DFT results

formula	symmetry	method	result	experiment
pyrochlore indium pyrosilicate	-	r2SCAN+rVV10	formation energy per atom -2.48 eV atom⁻¹	-
HfTi3Zn2	P4mm	LDA	atomic volume 16.0 Å³ per atom	-
LaSi4Ge	Cm	PET-OMAD-S (machine-learned potential)	atomic volume 18.3 Å³ per atom	-
MgZn2Te3	P-3m1	r2SCAN+D3(BJ)	calculated bandgap 0.00 eV	-
K2NiSe2	Immm	LAK	calculated bandgap 1.02 eV	-
Ti5Pt3	P-4m2	PET-MAD-S 1.6 (machine-learned potential)	formation energy per atom -0.87 eV atom⁻¹	-
Rb4BiAsSb4	Fmm2	r2SCAN	average electron effective mass 0.59 m₀	-
Cr3Si-type V3Ge	-	r2SCAN	atomic volume 13.3 Å³ per atom	volume = 13.65 Å³/atom (diffraction)